TiCrIr6 (space group P4/mmm, tetragonal) by LDA → N(E) within ~0.2 eV of E_F 0.678 states/eV per atom, spin polarization P close to the Fermi level 16.43 %, G_H 229.9 GPa, isotropic Young's modulus in the Voigt–Reuss–Hill (VRH) scheme 568.9 GPa, elastic stiffness c11 693.3 GPa, elastic stiffness c12 134.7 GPa
CrPt4NiP (space group P4/mmm, tetragonal) by r2SCAN → N(E) within ~0.2 eV of E_F 0.801 states/eV per atom, spin polarization P close to the Fermi level 73.13 %, largest local spin magnetic moment μ_spin 3.149 Bohr magnetons
W2ZrS5Te (space group P3m1, trigonal) by r2SCAN+D3(BJ) → N(E) within ~0.2 eV of E_F 0.228 states/eV per atom
Y2Cr2C3 (space group C2/m, monoclinic) by MS-B86bl → N(E) within ~0.2 eV of E_F 0.628 states/eV per atom
technetium(VI) fluoride (TcF6) (space group R-3, rhombohedral) by PBEsol (remark: doubtful: a missing or small moment may come from starting with too little spin, or none) → N(E) within ~0.2 eV of E_F 1.727 states/eV per atom
La2Ni3ZnSb4 (space group P-4m2, tetragonal), under uniaxial strain of +1% in the [110] direction by BLYP (remark: doubtful: the average over energy may be far from the value at the Fermi level itself, and can even change the other way) → N(E) within ~0.2 eV of E_F 0.410 states/eV per atom
ZrPt3Ge2Si2 (space group Pm, monoclinic), keeping the ZrNi3Ge2Si2 lattice by r2SCAN+rVV10 → N(E) within ~0.2 eV of E_F 0.367 states/eV per atom
TaSi3C4 (space group Amm2, orthorhombic) by LDA → N(E) within ~0.2 eV of E_F 0.260 states/eV per atom
D019 Fe3Ga (space group P63/mmc), -1.5% biaxial strain in the (0001) plane by AM05 → N(E) within ~0.2 eV of E_F 0.727 states/eV per atom, spin polarization P close to the Fermi level 5.57 %, largest local spin magnetic moment μ_spin 2.149 Bohr magnetons; vs experiment: unstrained Fe3Ga (Fm-3m): ordered moment 2.5 μB (for Fe)
Ca2NiCu3Ga4 (space group P-4m2, tetragonal) by rVV10 (remark: doubtful) → N(E) within ~0.2 eV of E_F 0.454 states/eV per atom
cubic perovskite SrNbO3 (space group Pm-3m, cubic), +2% biaxial strain in (001), no Poisson relaxation by PBEsol → N(E) within ~0.2 eV of E_F 0.252 states/eV per atom, strain energy E_s 13.60 meV atom⁻¹, mean in-plane stress σ_∥ (positive = tensile) 8.182 GPa
La2Rh3Ag (space group R-3m) by r2SCAN+D3(BJ)-ATM → N(E) within ~0.2 eV of E_F 0.579 states/eV per atom
IrCu2Al4 (space group Cmmm, orthorhombic) by HSEsol → N(E) within ~0.2 eV of E_F 0.192 states/eV per atom, ν_VRH 0.240, aggregate compressional wave velocity V_P 6.228 km s⁻¹, v_t (polycrystal) 3.642 km s⁻¹, elastic Debye temperature θ_D 497.1 K
ScIr2Hf (space group Fm-3m, cubic) by HSEsol → N(E) within ~0.2 eV of E_F 0.534 states/eV per atom, average v_F 7.716 10⁵ m/s
Co2NiRuAl4 (space group Pmm2) by r2SCAN → N(E) within ~0.2 eV of E_F 0.277 states/eV per atom, spin polarization P close to the Fermi level 31.69 %, G_H 124.5 GPa, isotropic Young's modulus in the Voigt–Reuss–Hill (VRH) scheme 307.2 GPa, largest local spin magnetic moment μ_spin 0.480 Bohr magnetons, ν_VRH 0.234
FeRuPt4Ni4 (space group P4mm, tetragonal), +1.5% (110) biaxial strain by PBEsol → N(E) within ~0.2 eV of E_F 1.383 states/eV per atom, spin polarization P close to the Fermi level -38.09 %, largest local spin magnetic moment μ_spin 2.822 Bohr magnetons, strain energy E_s 5.747 meV atom⁻¹, mean in-plane stress σ_∥ (positive = tensile) 4.692 GPa